| Compound | Space group | Case | lab value | Functional | Remark | Ionization energy [eV] |
|---|---|---|---|---|---|---|
| ordered Sn0.5Si0.5O2(110) surface | #20 | 15.8 Å film | - | DFT (PBE) | - | 8.2 |
| Al3P2As | Imm2 | (010) surface, 5.9 Å film | - | DFT (PBE) | - | 5.3 |
| CSi3(11-20) surface | #156 | 8.4 Å film | - | DFT (PBEsol) | - | 4.7 |
| C2SiW(11-20) surface | #156 | 7.7 Å film | - | DFT (PBEsol) | - | 4.9 |
| 2H-SiC | P63mc | (10-10) surface, 10.7 Å film, hydrogen-capped | - | r2SCAN meta-GGA | - | 5.1 |
| O2Sn | - | (100) film, about 7 Å thick | - | PBE0@PBE | - | 9.6 |
| ordered Sn0.25Si0.25Ge0.5(11-20) surface | #156 | 4.1 Å film, hydrogen-capped | - | DFT (PBEsol) | - | 5.4 |
| ordered MoS1.5Te0.5 | #11 | sheet, 2 layers | - | vdW-DF-cx | - | 6.0 |
| Sc2GeHfO7 | Cm | (010) surface, 4.4 Å film | - | DFT (PBEsol) | - | 5.8 |
| ordered InP0.5As0.5(11-20) surface | #160 | 8.5 Å film | - | r2SCAN meta-GGA | - | 5.3 |
| AlAs2Ga2Sb(010) surface | #44 | 4.1 Å film | - | PBEsol+D3(BJ) | - | 5.0 |
| BiGe2Sb3Te8 | #8 | sheet, 1 layer | - | HSE06@PBE | doubtful | 4.6 |
| tungstenite (S2W) | #194 | sheet, 1 layer | S2W (R3m): ionisation energy = 5.74 eV (film, 1 layer) | DFT-LDA | - | 6.0 |
| Sb2Ge3O9 | P63/m | sheet, 2 layers | - | r2SCAN+D3(BJ) | - | 5.9 |
| clausthalite (PbSe) | - | (001) slab, 12.5 Å film | - | DFT-LDA | - | 4.6 |
| CdS3Zn2(100) surface | #36 | 11.9 Å film | - | DFT (PBE) | - | 6.2 |
| zinc-blende InP(110) surface | #216 | 16.6 Å film | ionisation energy = 5.68 eV (single crystal, (110) face, photoelectric threshold) | DFT (PBEsol) | - | 5.2 |
| Sb2STe2 | R3m | sheet, 2 layers | - | BLYP | doubtful | 4.0 |
| ordered GeTe0.5Se0.5 | #26 | sheet, 2 layers | - | DFT-LDA | doubtful: the cells may differ in a second way, such as a distortion that only some of them made, so their differences needn't come from the stated change | 4.5 |
| low quartz (O2Si) | - | (10-10) slab, 11.4 Å film | O2Si (amorphous): ionisation energy = 9.4 eV | HSE06@PBE | - | 8.7 |
| layered LiNbO2(11-20) surface | - | 7.2 Å film | - | DFT-LDA | - | 3.3 |
| pyrite-type OsSe2(001) surface | - | 8.9 Å film | - | r2SCAN meta-GGA | - | 4.9 |
| In2GaAl2As5 | R3m | (11-20) surface, 8.3 Å film | - | DFT (PBEsol) | - | 5.1 |
| ordered CdS0.5Se0.5(11-20) surface | #156 | 4.2 Å film | - | HSE06 hybrid DFT | - | 6.6 |
| alpha-PbO2-type GeO2 | Pbcn | (100) surface, 4.3 Å film | - | DFT (PBEsol) | - | 8.2 |
| Hg2Zn3S5 | - | (11-20) film, about 8 Å thick (on the ordered crystal's own axes), with Se for the outermost S | - | DFT-LDA | - | 5.8 |
| orthorhombic SiP | Cmc21 | sheet, 2 layers | - | DFT-LDA | - | 5.7 |
| chalcopyrite AgAlS2(110) surface | #122 | 6.0 Å film | - | DFT (PBEsol) | - | 6.1 |
| SnCO4 | I-4 | (100) surface, 9.7 Å film | - | DFT (PBE) | - | 8.3 |
| GeO4Ti(100) surface | #113 | 6.8 Å film | - | DFT-LDA | - | 8.3 |
| Ag3Cl2Br | Immm | (100) surface, 8.0 Å film | - | DFT (PBE) | - | 5.8 |
| S2Zr | #164 | sheet, 5 layers | S2Zr (P-3m1): ionisation energy = 6.9 eV (single crystal, (001) face, photoemission threshold) | HSE06@PBE | - | 6.8 |